Relaxed structures from a DFT study of Nb on Zr's site in ZrO2 (P42/nmc)

They can include metastable forms and reference structures, such as a clean host or a free molecule. Learned potentials proposed many of the starting structures, and made any amorphous part.

A periodic cell (NbO40Zr19, charge -2, net moment 1 μB), relaxed in HSE06 with forces of up to 0.16 eV/Å left:
60
Lattice="3.6008 7.2017 -5.2272 3.6008 7.2017 5.2272 7.2017 -3.6008 -5.2272" pbc="T T T"
O 9.898 2.794 -8.018
O 8.159 4.76 -7.281
Zr 10.165 4.541 -6.63
Zr 6.37 4.546 -6.393
O 6.189 2.683 -5.516
O 9.712 2.891 -5.372
O 9.81 6.286 -5.435
O 6.281 6.41 -5.44
O 13.518 9.763 -5.443
O 8.052 1.012 -4.96
O 4.555 4.533 -4.971
O 11.716 7.967 -4.986
O 8.045 8.247 -5.018
O 7.759 4.56 -4.633
Zr 8.136 -0.9 -4.058
Zr 4.449 2.651 -4.056
Zr 8.022 6.478 -3.98
Zr 11.758 9.745 -3.98
Zr 4.497 6.289 -3.917
Zr 8.097 2.74 -3.769
Zr 11.529 6.253 -3.836
Zr 8.248 9.947 -3.827
O 6.347 10.287 -3.197
O 6.4 -0.836 -2.856
O 9.966 2.636 -2.861
O 6.185 2.666 -2.858
O 6.294 6.171 -2.801
O 9.741 6.304 -2.833
O 10.046 9.909 -2.833
O 4.289 4.335 -2.459
O 4.678 8.31 -2.504
O 11.731 8.025 -2.396
O 8.06 8.204 -2.433
O 8.246 11.692 -2.381
O 4.507 0.821 -2.339
O 8.082 1.027 -2.296
O 8.042 4.235 -2.04
Zr 2.631 0.954 -1.429
Zr 6.055 4.484 -1.389
Zr 6.377 11.615 -1.434
Zr 6.294 0.908 -1.334
Zr 9.851 8.091 -1.28
Zr 9.85 4.419 -1.173
Zr 2.641 4.724 -1.194
Nb 6.293 7.845 -1.187
O 2.413 2.756 -0.554
O 6.555 9.827 -0.55
O 10.029 6.302 -0.298
O 6.37 2.736 -0.194
O 6.487 6.041 -0.07
O 0.837 0.834 0.234
O 4.377 4.48 0.186
O 8.182 7.972 0.235
O 4.544 8.136 0.21
O 8.475 4.436 0.593
Zr 4.519 6.308 1.253
Zr 8.098 6.252 1.451
O 6.236 9.565 2.044
O 6.244 6.393 2.393
O 4.37 8.12 2.845

A periodic cell (NbO40Zr19, charge -3), relaxed in HSE06 with forces of up to 0.12 eV/Å left:
60
Lattice="3.6008 7.2017 -5.2272 3.6008 7.2017 5.2272 7.2017 -3.6008 -5.2272" pbc="T T T"
O 9.924 2.736 -8.061
O 8.052 4.453 -7.479
Zr 10 4.541 -6.652
Zr 6.319 4.525 -6.387
O 9.444 6.336 -5.722
O 6.198 2.631 -5.569
O 9.788 2.807 -5.464
O 13.52 9.742 -5.458
O 6.306 6.376 -5.423
O 11.358 4.809 -5.078
O 8.056 8.252 -4.98
O 8.189 0.964 -4.877
O 4.58 4.485 -4.897
O 11.575 8.019 -4.942
O 7.838 4.494 -4.748
Zr 8.084 -0.929 -4.054
Zr 4.533 2.6 -4.003
Zr 8.058 6.423 -3.962
Zr 4.515 6.266 -3.861
Zr 11.705 9.849 -3.914
Zr 8.228 2.718 -3.807
Zr 11.817 6.333 -3.799
Zr 8.046 9.981 -3.848
O 9.866 6.44 -3.059
O 6.338 -0.895 -2.975
O 9.896 9.735 -2.962
O 6.233 10.171 -3.004
O 2.784 2.71 -2.853
O 6.261 2.716 -2.897
O 10.025 2.71 -2.839
O 6.261 6.187 -2.804
O 4.573 8.19 -2.461
O 4.487 0.885 -2.384
O 4.417 4.5 -2.357
O 7.941 8.068 -2.357
O 8.08 1.037 -2.259
O 11.742 8.104 -2.326
O 8.141 4.413 -2.178
O 8.175 11.479 -2.23
Zr 6.192 4.479 -1.412
Zr 9.742 8.069 -1.422
Zr 6.345 11.613 -1.371
Zr 2.691 0.917 -1.347
Zr 6.288 0.946 -1.287
Zr 9.932 4.358 -1.234
Zr 2.662 4.584 -1.217
Nb 6.045 7.898 -0.961
O 10.146 6.295 -0.47
O 2.588 2.702 -0.325
O 6.425 2.777 -0.278
O 6.333 9.859 -0.234
O 6.613 6.018 -0.132
O 0.872 0.812 0.222
O 4.447 4.515 0.227
O 8.209 7.984 0.252
O 8.515 4.457 0.486
Zr 4.702 6.514 0.998
Zr 8.02 6.252 1.421
O 6.263 6.259 2.486
O 4.525 8.21 2.824

A periodic cell (NbO40Zr19, charge -2, net moment 1 μB), relaxed in DD-RSH-CAM:
60
Lattice="3.6008 7.2017 -5.2272 3.6008 7.2017 5.2272 7.2017 -3.6008 -5.2272" pbc="T T T"
O 9.894 2.782 -8.04
O 8.151 4.752 -7.302
Zr 10.13 4.536 -6.627
Zr 6.367 4.551 -6.386
O 6.193 2.684 -5.531
O 9.815 6.283 -5.466
O 6.294 6.417 -5.454
O 13.513 9.763 -5.461
O 9.699 2.872 -5.396
O 11.687 7.982 -4.961
O 8.064 8.238 -5
O 8.049 1.002 -4.939
O 4.584 4.541 -4.946
O 7.781 4.557 -4.655
Zr 8.137 -0.907 -4.052
Zr 4.446 2.66 -4.048
Zr 8.022 6.463 -3.98
Zr 11.756 9.759 -3.977
Zr 4.503 6.299 -3.903
Zr 8.091 2.741 -3.777
Zr 11.55 6.246 -3.849
Zr 8.24 9.944 -3.827
O 6.342 10.237 -3.16
O 6.398 -0.828 -2.881
O 9.963 2.634 -2.877
O 6.191 2.651 -2.876
O 9.759 6.304 -2.871
O 10.039 9.916 -2.856
O 6.296 6.179 -2.813
O 4.648 8.275 -2.488
O 4.309 4.318 -2.437
O 11.729 8.032 -2.371
O 8.078 8.201 -2.421
O 8.234 11.688 -2.359
O 4.504 0.813 -2.328
O 8.091 1.031 -2.279
O 8.044 4.249 -2.058
Zr 2.632 0.956 -1.431
Zr 6.072 4.491 -1.384
Zr 6.373 11.622 -1.432
Zr 6.294 0.909 -1.335
Zr 9.863 8.088 -1.284
Zr 9.845 4.419 -1.178
Zr 2.647 4.704 -1.2
Nb 6.323 7.89 -1.194
O 2.433 2.748 -0.527
O 6.538 9.857 -0.499
O 10.037 6.297 -0.322
O 6.357 2.742 -0.217
O 6.464 6.079 -0.092
O 0.83 0.834 0.244
O 4.381 4.482 0.216
O 8.182 7.979 0.244
O 4.525 8.121 0.212
O 8.453 4.444 0.572
Zr 4.52 6.308 1.26
Zr 8.093 6.255 1.443
O 6.238 9.577 2.07
O 6.242 6.39 2.381
O 4.372 8.121 2.858

A periodic cell (NbO40Zr19, charge -3), relaxed in DD-RSH-CAM:
60
Lattice="3.6008 7.2017 -5.2272 3.6008 7.2017 5.2272 7.2017 -3.6008 -5.2272" pbc="T T T"
O 9.919 2.732 -8.07
O 8.054 4.458 -7.469
Zr 9.995 4.547 -6.643
Zr 6.323 4.524 -6.382
O 9.455 6.348 -5.721
O 6.193 2.63 -5.584
O 9.792 2.806 -5.475
O 13.527 9.736 -5.468
O 6.313 6.379 -5.439
O 11.354 4.809 -5.063
O 8.047 8.261 -4.974
O 8.193 0.964 -4.86
O 4.593 4.486 -4.883
O 11.572 8.026 -4.927
O 7.848 4.497 -4.746
Zr 8.082 -0.933 -4.058
Zr 4.536 2.601 -4.004
Zr 8.059 6.436 -3.969
Zr 4.512 6.261 -3.858
Zr 11.706 9.845 -3.914
Zr 8.237 2.722 -3.803
Zr 11.811 6.338 -3.798
Zr 8.05 9.988 -3.846
O 9.864 6.44 -3.062
O 6.337 -0.892 -2.983
O 9.899 9.735 -2.972
O 6.233 10.173 -3.014
O 2.785 2.707 -2.869
O 6.264 2.718 -2.909
O 10.028 2.713 -2.846
O 6.263 6.174 -2.821
O 4.492 0.89 -2.376
O 7.948 8.064 -2.362
O 4.565 8.185 -2.447
O 4.415 4.5 -2.34
O 11.739 8.098 -2.313
O 8.083 1.045 -2.245
O 8.142 4.398 -2.168
O 8.177 11.473 -2.219
Zr 2.694 0.92 -1.354
Zr 6.199 4.475 -1.418
Zr 9.735 8.065 -1.425
Zr 6.345 11.606 -1.374
Zr 6.29 0.953 -1.289
Zr 9.935 4.352 -1.231
Zr 2.657 4.583 -1.213
Nb 6.038 7.897 -0.954
O 10.134 6.293 -0.469
O 2.572 2.701 -0.339
O 6.419 2.776 -0.289
O 6.322 9.864 -0.238
O 6.605 6.012 -0.139
O 0.866 0.807 0.233
O 4.445 4.513 0.238
O 8.201 7.985 0.261
O 8.511 4.45 0.488
Zr 4.709 6.515 0.992
Zr 8.027 6.247 1.412
O 6.27 6.267 2.468
O 4.526 8.217 2.834
